Formula & Symmetry & Case & Theory & Remark & Maximum zone-center phonon frequency (no LO-TO splitting) [1/cm] & measured \\
\hline
Mg$_{2}$Cd$_{5}$STe$_{6}$ & Cm & - & PET-OMAD-S (machine-learned potential) & without LO-TO splitting & 324 & - \\
Mg$_{6}$O$_{5}$Se & C2/m & - & PBEsol & without LO-TO splitting & 579 & - \\
La2Cd2Ge & Cmcm & - & MACE-MPA-0 (machine-learned potential) & without LO-TO splitting & 157 & - \\
La$_{2}$Rh$_{4}$FeAs$_{3}$ & P$\bar{4}$m2 & - & MACE-MPA-0 (machine-learned potential) & without LO-TO splitting & 221 & - \\
NbPt$_{3}$ & I4/mmm & - & MACE-MPA-0 (machine-learned potential) & without LO-TO splitting & 147 & - \\
TiO2 & P63/mmc & - & PBEsol & without LO-TO splitting & 1003 & TiO2 (rutile, P42/mnm): highest zone-centre phonon 826 cm⁻¹ (single crystal, B2g mode) \\
La$_{2}$Te$_{2}$HF & P$\bar{6}$m2 & - & LDA & without LO-TO splitting & 884 & - \\
PdPtTe$_{4}$ & Pca2$_{1}$ & - & MACE-MPA-0 (machine-learned potential) & without LO-TO splitting & 136 & - \\
GeSiO$_{4}$ & I4$_{1}$md & +3% (001) biaxial strain & r2SCAN & without LO-TO splitting & 860 & - \\
PtAgCu$_{2}$ & P2/m & - & LDA & without LO-TO splitting & 263 & - \\
Tm$_{3}$PbB & Pm$\bar{3}$m & - & PET-OMat-S (machine-learned potential) & without LO-TO splitting & 415 & - \\
Hf$_{3}$Nb$_{3}$Ru$_{4}$Ir$_{2}$ & P4/mmm & - & PBEsol & without LO-TO splitting & 194 & - \\
hcp Sn & P6$_{3}$/mmc & - & PBEsol & without LO-TO splitting & 109 & Sn (beta-Sn, body-centred tetragonal, I41/amd): highest zone-centre phonon 125.1 cm⁻¹ (300 K, Raman scattering) \\
Mg2Zr2AgPdIn2 & P-4m2 & - & SevenNet-l3i5 (machine-learned potential) & without LO-TO splitting & 216 & - \\
Zn$_{3}$STe$_{2}$ & Imm2 & - & PET-OMat-S (machine-learned potential) & without LO-TO splitting & 281 & - \\
Ru6Rh4CuNi & P3m1 & - & PET-OMat-S (machine-learned potential) & without LO-TO splitting & 272 & - \\
Ag$_{6}$InSb & I4/mmm & - & PBEsol & without LO-TO splitting & 143 & - \\
Ba$_{2}$SBr$_{2}$ & R$\bar{3}$m & - & rev-vdW-DF2 & without LO-TO splitting & 198 & - \\
Au$_{6}$In$_{2}$Sb & C2/m & - & SevenNet-l3i5 (machine-learned potential) & without LO-TO splitting & 141 & - \\
FePdNi & C2/m & - & PBEsol & without LO-TO splitting & 264 & - \\
BeAg2GeTe3S & P1 & - & MACE-MPA-0 (machine-learned potential) & without LO-TO splitting & 458 & - \\
VIn2AlO6 & R3 & - & CHGNet 0.3.0 (machine-learned potential) & without LO-TO splitting & 635 & - \\
C$_{2}$H$_{6}$Br$_{5}$SeTa & Cmc2$_{1}$ & - & PET-OMat-S+D3(BJ) (machine-learned potential) & without LO-TO splitting & 3108 & - \\
MgSc$_{2}$Fe & P4/mmm & +1% (001) biaxial strain & HSE12 & without LO-TO splitting & 296 & - \\
Mg$_{4}$S$_{2}$SeTe & P3m1 & - & MACE-MPA-0 (machine-learned potential) & without LO-TO splitting & 350 & - \\
Sc$_{2}$GeO$_{5}$ & C2/c & +1% [010] uniaxial strain & r2SCAN & without LO-TO splitting & 841 & - \\
Y$_{2}$FeMoCSi$_{2}$ & Cm & - & PET-OMat-S (machine-learned potential) & without LO-TO splitting & 747 & - \\
FrK$_{2}$AgAu$_{2}$P$_{2}$ & C2/m & - & PBEsol & without LO-TO splitting & 328 & - \\
Mg2Zn2Se3Te & P3m1 & - & PET-OMat-S (machine-learned potential) & without LO-TO splitting & 320 & - \\
Y$_{6}$In$_{2}$N & Fm$\bar{3}$m & - & MACE-MPA-0 (machine-learned potential) & without LO-TO splitting & 329 & - \\
InRuNi$_{2}$C & P4/mmm & - & MACE-MPA-0 (machine-learned potential) & without LO-TO splitting & 390 & - \\
BaSiSe$_{3}$ & C2/m & - & PBEsol & without LO-TO splitting & 460 & - \\